DFT results

Calculations on HfZrRh6 (P4/mmm, tetragonal) with r2SCAN+SOC yield an E_f of -0.76 eV atom⁻¹. Calculations on MgGeSbAsO8 (Cm, monoclinic) with vdW-DF-cx yield an E_f of -1.47 eV atom⁻¹. With r²SCAN, we obtain for Hf2Pd2LiAg (Amm2, orthorhombic) an E_f of -0.42 eV atom⁻¹. Calculations on cubic gallium phosphide with RPA@r2SCAN yield an E_f of -0.53 eV atom⁻¹. As measured, it has a formation enthalpy of -103.2 kJ/mol (298 K, tin solution calorimetry). With GGA-PBEsol, we obtain for RhF3 (R-3c) an E_f of -1.53 eV atom⁻¹. In experiments on it, the formation enthalpy is -143.6 kcal/mol (298 K). Calculations on K2OsZnC6N6 (Fm-3m) with HSE yield an E_f of -0.17 eV atom⁻¹. With GGA-PBEsol, we obtain for Hf2Zr2P (P-3m1) an E_f of -0.46 eV atom⁻¹. With SCAN+rVV10, we obtain for Cu6ZnGa (P-6m2, hexagonal) an E_f of -0.10 eV atom⁻¹. With HSE, we obtain for WMoCoAl (F-43m, cubic) an E_f of 0.05 eV atom⁻¹. Calculations on Fr2MoAgCl6 (Fm-3m) with optPBE-vdW yield an E_f of -1.48 eV atom⁻¹. With r²SCAN, we obtain for AlPTeSe3 (P1, triclinic) an E_f of -0.38 eV atom⁻¹. Calculations on GaAl3InBAs6 (Cm) with GAM yield an E_f of 0.18 eV atom⁻¹.